DFT results

When tetragonal ZrTiZnIn intermetallic in P4mm is calculated with TPSS, the E_form is -0.2 eV per atom.
We ran HSE06 on hexagonal ruthenium silicide (Ru2Si3) in P63/mmc and found that its cell volume per atom is 15 Å3/atom. Experiment gives Ru2Si3 (P-4c2) a volume of 13.47 Å³/atom (diffraction).
When LaCo2SnSi in I4mm is calculated with PET-OMat-S (machine-learned potential), the lowest optical phonon frequency at Γ (imaginary shown as negative) is 123.2 1/cm.
We ran AFQMC on Ca3N2 in P-3m1 and found that its cohesive energy (E_coh) is 3.763 eV per atom.
When orthorhombic V5Fe intermetallic in Cmmm is calculated with r²SCAN (remark: without LO-TO splitting), the top zone-centre optical mode is 321 1/cm.
When monoclinic HgCd3SSe3 in Cm is calculated with PBEsol, the cell volume per atom is 27 Å3/atom.
When hexagonal YSF in P-6m2 is calculated with DD-RSH-CAM, the theoretical energy gap is 3.2 eV.
When WAl in P4/nmm is calculated with r²SCAN (remark: without LO-TO splitting), the top zone-centre optical mode is 375 1/cm.
When tetragonal MoPt8 intermetallic in I4/mmm is calculated with r²SCAN, the E_form is -0.2 eV per atom.
When CuBC4N4 in P-43m (-3% uniaxial strain along [001]) is calculated with HSE06, the cell volume per atom is 16 Å3/atom.
When BeZn3Cd2S4Se2 in P1 is calculated with r²SCAN, the density is 4.665 g/cm3, the average distance from each atom to its closest neighbor is 2.303 angstrom, the a-axis length is 6.349 angstrom, the b is 6.765 angstrom, the unit-cell parameter c is 6.820 angstrom and the average nearest-neighbor distance around Be (CN = 4) is 2.170 angstrom.
We ran r²SCAN on monoclinic BaAu2SnS2Se2 in C2 (at the lattice parameters of BaAg2SnS2Se2) and found that its theoretical direct gap E_g,dir is 0.776 eV.